Simulation summary

When a (100) slab of Sc2Ti2Ge2N in I4/mmm (film thickness 8.0 Å) is calculated with HSE, the work function Φ is 3.5 eV. We ran HSEsol+SOC on a (11-20) slab of BaSrRhGe in R3m (film thickness 6.5 Å) and found that its work function Φ is 2.5 eV. We ran r²SCAN on a (010) slab of Sn5HgSe6 in C2/m (film thickness 18.8 Å) and found that its work function Φ is 4.5 eV. When a (101) slab of Ca5PdAg4 in P4/mmm (film thickness 3.5 Å) is calculated with GGA-PBEsol, the work function Φ is 3.1 eV. We ran HSE on a (100) slab of CaMg5La2 in I4/mmm (film thickness 12.4 Å) and found that its work function Φ is 3.1 eV. When a (010) slab of Na2Cu2CrTe4 in C2/m (film thickness 7.9 Å) is calculated with GGA-PBEsol, the work function Φ is 4.4 eV. We ran HSE on a (010) slab of PtSn2 in P2_1/c (film thickness 13.1 Å) and found that its work function Φ is 4.2 eV. When a (110) slab of TiNbRu2 in P4/mmm (film thickness 8.6 Å) is calculated with GAM, the work function Φ is 4.2 eV. When a (110) slab of LaAgZn2 in Fm-3m (film thickness 4.8 Å) is calculated with r2SCAN+SOC, the work function Φ is 3.2 eV. We ran vdW-DF-cx on a (10-10) slab of Ti3IrCo2 in P-3m1 (film thickness 11.0 Å) (remark: doubtful) and found that its work function Φ is 3.6 eV. When a (100) slab of ScGe2 in Cmcm (film thickness 7.7 Å) is calculated with HISS, the work function Φ is 3.3 eV. We ran r²SCAN on a (001) slab of AuO in C2/c (film thickness 10.2 Å) and found that its work function Φ is 5.9 eV. We ran SG4 on a (001) film of Ca2PtAs2 (about 10 Å thick (on the ordered crystal's own axes)) and found that its work function Φ is 4.1 eV. We ran LDA on a (010) slab of ZrNbNiP in P2_1/m (film thickness 3.6 Å) and found that its work function Φ is 3.7 eV. We ran r2SCAN+SOC on a (110) slab of Zr2Ag3 in I4/mmm (film thickness 9.5 Å) and found that its work function Φ is 4.0 eV. We ran HSE on the (10-10) surface of Ba2Mg6Sn3 in P-62m (22.7 Å film) and found that its work function Φ is 3.0 eV. We ran vdW-DF-cx on an atomically thin sheet of Cu2VS4 (remark: doubtful) and found that its work function Φ is 5.9 eV. We ran r²SCAN on a (100) slab of YCuSb2 in P4/nmm (film thickness 6.4 Å) and found that its work function Φ is 4.3 eV. We ran GGA-PBEsol on a (100) slab of ordered Ta0.875Nb0.125 in I4/mmm (film thickness 11.6 Å) and found that its work function Φ is 4.8 eV. We ran r²SCAN on a (010) slab of Co5CuAl6 in Cmmm (film thickness 12.1 Å) (remark: doubtful) and found that its work function Φ is 4.7 eV. When the (0001) surface of Sr3IrN3 in P63/m (10.5 Å film) is calculated with HSE, the work function Φ is 2.9 eV. When the (100) surface of SrMgZnGe2 in I-4m2 (8.8 Å film) is calculated with r2SCAN+SOC, the work function Φ is 3.3 eV. When a (100) slab of La3AuAg3 in Imm2 (film thickness 5.6 Å) is calculated with optPBE-vdW, the work function Φ is 3.5 eV. When a (100)-oriented slab of TiIrAl2 (≈8-Å-thick layer) is calculated with HSE, the work function Φ is 4.4 eV. We ran EV93 on the (110) surface of SrSb2 in P21/m (12.7 Å film) and found that its work function Φ is 3.8 eV. When the (100) surface of Bi2CuO4 in I4/mmm (5.9 Å film) is calculated with r²SCAN, the work function Φ is 4.7 eV. In the lab, Bi2CuO4 (P4/ncc) shows a work function of 5.79 eV (film, UPS secondary-electron cutoff). When a (110) slab of Ag2Cu in Fmmm (film thickness 7.6 Å) is calculated with HSE, the work function Φ is 4.0 eV. When a (010) slab of MgPd3P in P2_1/m (film thickness 5.9 Å) is calculated with r²SCAN, the work function Φ is 4.2 eV. When a (010) slab of Sc7Ge2Te2 in Imm2 (film thickness 13.7 Å) is calculated with r2SCAN+rVV10, the work function Φ is 3.8 eV. When a (010) slab of IrCo5 in Cm (film thickness 7.6 Å) is calculated with r²SCAN, the work function Φ is 4.6 eV. When a (110) slab of La2Rh2Ga in Cmce (film thickness 10.1 Å) is calculated with r2SCAN+SOC, the work function Φ is 3.1 eV. We ran TM on the (110) surface of Y4CN in Imma (10.0 Å film) and found that its work function Φ is 2.8 eV.